Ti5Te4 in I4/m, +1.6% biaxial strain in the (100) plane
functional: PET-OMat-S (machine-learned potential)
atomic volume: 22.2 A^3/atom
experiment: unstrained Ti5Te4 (I4/m): volume = 21.65 Å³/atom (diffraction)

CaScAg2Ge2 in P-3m1, No. 164
functional: DFT-r2SCAN
electronic DOS in a window of about ±0.2 eV centered on the Fermi energy: 0.396 states/eV per atom

CSe2 (carbon diselenide) in P42/mnm, No. 136
functional: HSEsol
remark: doubtful
harmonic average of the effective mass of holes over crystal directions: 0.845 m0

Ga2O3 in Pbcn
functional: PBE0
calculated band gap E_g: 5.01 eV
experiment: Ga2O3 (β, monoclinic): band gap = 4.6 eV (direct, approximate)